| formula | space group | system | theory | result | expt. |
|---|---|---|---|---|---|
| Ca3Ni2Ga2 | Pbcm | Ga 2p core level, reference: gallium, in space group 64 | r²SCAN | electron binding energy with the Fermi level taken as zero 1115.46 eV; chemical shift of the core level -0.94 eV; initial-state component of the XPS chemical shift -0.74 eV; final-state relaxation component of ΔBE -0.20 eV | - |
| Fe2AlB2 MAB phase | - | - | r²SCAN | pressure shift rate of the highest-frequency vibrational mode 4.0 cm-1/GPa; Grueneisen coefficient of the highest-lying vibrational mode 1.01; γ_min for phonon modes with ω ≥ 50 cm-1 0.95; K0 229 GPa | bulk modulus = 162.4 GPa (298 K, mechanical resonance) |